PBEsol run on LiAg₂Al (space group Fm-3m) finished: a-axis length = 6.238 Å; vs observed: a = 6.316 Å (diffraction)
rev-vdW-DF2 run on Mo in place of one Co atom 0.9 Å below the Co/Si-terminated CoSi(100) surface finished: vertical position of Mo above the clean surface's outermost atoms = -0.62 Å, Mo displacement from the ideal lattice site = 0.29 Å, shortest Mo–Si distance = 2.45 Å, shortest Mo–Co distance = 2.72 Å, Mo Bader charge = 0.24 e, maximum displacement of the host atoms = 0.38 Å
r2SCAN+rVV10 run on otherwise clean 1 ML Ge/Si(001)-(2×1), reaction SiH2CH3* → SiH2* + CH3* (decomposition of an adsorbed fragment; the group's CH3 moves to a surface Ge atom that is two bonds from its site, and its Si atom bonds to a surface Ge atom that is two bonds from its site) at the two atoms of one dimer (Ge-SiH2CH3 and Ge-H), 2.36 nm² supercell (remark: not checked against measurements) finished: reaction energy for forming the product at the most favorable site found = -0.16 eV
transition-state theory on ωB97M-V//r2SCAN+rVV10 run on amorphous SiO₂ film surface with an areal OH density of 4.1/nm², H2O adsorbed on a full inhibitor layer of ethanol (bound by EtOH + OH* → C2H5O* + H2O; 3.4 per nm²), surface cell area 1.45 nm², p = 10 Pa (remark: r2SCAN+rVV10 missed its lab check on layers' densities and losses; one patch of a glass that a learned potential made; the slab has a lower form) finished: log10 of the fractional coverage of physisorbed or chemisorbed intact molecules in equilibrium with the gas at 250 °C, not counting reactions = -7.5
rev-vdW-DF2 run on CO2 adsorbed on Al/Rh-terminated RhAl(110) (remark: this method missed its lab check) finished: E_ad (negative = bound) = -0.48 eV, formation energy E_f with respect to gaseous H₂O, CH₄ and H₂ = 1.50 eV
r2SCAN run on amorphous In-Ga-Zn oxide (In:Ga:Zn = 1:1:4), Zn atom (bonded to 4 O at 1.95 to 2.08 Å), defect-free, quenched sample 1 (remark: such values missed their lab check; a learned potential made the glass) finished: nuclear quadrupole coupling constant C_Q of ⁶⁷Zn = 19.6 MHz, quadrupole asymmetry parameter η = 0.85
rev-vdW-DF2//r2SCAN+rVV10 run on H₂S on the bare (101) surface of anatase TiO₂, molecular adsorbate, areal density 0.86 nm⁻² (remark: not checked against measurements) finished: energy of adsorption, negative when adsorption is favorable = -0.66 eV
PBEsol run on Zr-doped monoclinic HfO₂ (P21/c) with 50% of cation sites substituted, fully relaxed, single Hf₁₆Zr₁₆O₆₄ SQS (remark: not checked against measurements) finished: ε_∞ (mean) = 5.13
HSE06 run on GaN (gallium mononitride), defect pair of a vacant Ga site and the H interstitial (Va_{Ga}–Hᵢ), total spin moment of 1 μB in the +1 charge state and 2 μB in the 0 charge state (remark: the spin is unsure; may be a broken-symmetry spin state; such energies were too low in their lab check) finished: vertical PL energy, conduction band electron captured by the defect at q = +1 = 2.08 eV, vertical absorption energy for exciting an electron from the defect at charge 0 to the conduction band = 3.15 eV, photon energy of vertical emission on hole capture at charge 0, if radiative = 0.06 eV, Franck-Condon photoionization energy for hole release from charge +1 = 1.13 eV
HSE06 on r2SCAN geometries run on a-InGaO (In:Ga = 1:1), O atom (bonded to 2 In and 2 Ga; 2.58 Å from the defect) at an O vacancy holding one H (charge +1; as H on metal; the missing O was bonded to 1 In and 3 Ga; nearest metals Ga at 1.8 Å, In at 2.0 Å, Ga at 2.5 Å, Ga at 2.7 Å and Ga at 3.0 Å) (remark: such values missed their lab check; a learned potential made the glass) finished: ¹⁷O C_Q = -3.06 MHz
r2SCAN run on a-InGaO (In:Ga = 3:1), O atom (bonded to 4 In; 3.57 Å from the defect) at an O vacancy (charge +2; the missing O was bonded to 4 In; nearest metals In at 2.3 Å, In at 2.3 Å, In at 2.5 Å, In at 3.0 Å and In at 3.2 Å) (remark: not checked against measurements; a learned potential made the glass; includes a lasting rearrangement of the glass; without the cell's charged background, about 0.2 eV higher per unit of positive charge; with the core hole its sign may differ) finished: ΔE_B(O 1s, initial state) with respect to the pristine-film O average = 0.32 eV, initial-state contribution to the O 1s binding energy shift, referenced to the same atom with no defect present = 0.18 eV
HSE06-D3(BJ)//r2SCAN+rVV10 run on otherwise clean GaN(10-10), with one Al atom in the nearest like top site that isn't bonded to the site, reaction H* + H* → H2(g) (recombinative desorption) at two bonded surface atoms (Ga-H and N-H), 1.32 nm² supercell (remark: not checked against measurements) finished: energy of reaction to the separated products = 2.03 eV, ΔE_r to the adsorbed product state, prior to desorption = 1.85 eV, desorption energy E_des (gaseous product) = 0.18 eV
HSE06 + a hydrogenic model with r2SCAN's band mass run on GaAl₇N₈ (space group Cm), Si substitutional on Al (SiAl), ordered alloy, Wyckoff position 4b, coordinated by 4 N at an average distance of 1.89 Å (remark: the host's gap may be too narrow; this method missed its lab check) finished: transition level ε(+/0) measured from the VBM = 5.17 eV, transition level ε(+/0) measured down from the CBM = 0.06 eV
B2GP-PLYP-D3(BJ)//ωB97X-D3(BJ) run on gas-phase dissociative ionization e⁻ + Zr(NHMe)(OMe)3 → Zr(OMe)3⁺ + NHMe + 2 e⁻ (remark: not checked against measurements) finished: minimum energy thermochemically required for the reaction at 0 K = 9.72 eV
DD-r2SCAN run on monoclinic hafnium(IV) oxide (space group P2₁/c), N substitutional on O (NO), 3-fold Hf-coordinated O site, mean distance 2.08 Å, total magnetic moment 0 μB for q = +3 and 1 μB for q = +2, metastable configuration for q = +2 (remark: one charge is never the lowest (negative U); a lower electronic state was found; the carrier changes its orbital on the way; one vibration describes it poorly; from an extrapolated curve; such barriers missed their lab check, and real ones can be far lower) finished: classical barrier to electron trapping by the defect in charge state +3, from configuration-coordinate curves = 0.01 eV
HSE06-D3(BJ)//r2SCAN+rVV10 run on α-AlF₃(01-12) with an added AlF₃ monomer, ligand transfer F* + AlCl2(CH3) → Cl* + AlFCl(CH3), which hands Cl to the added Al atom (originally bonded to 5 F), 1.92 nm² supercell (remark: r2SCAN+rVV10 missed its lab check on barriers; a higher saddle may lie on the way; a lower path may exist; the barrier may be largely the molecule's release from another site) finished: intrinsic barrier from the adsorbed state = 3.00 eV, apparent activation barrier relative to the separated reactants = 0.34 eV, E_a,rev (from the adsorbed products) = 1.83 eV, overall energy barrier, desorption included (largest energy rise from any state to any later state) = 3.00 eV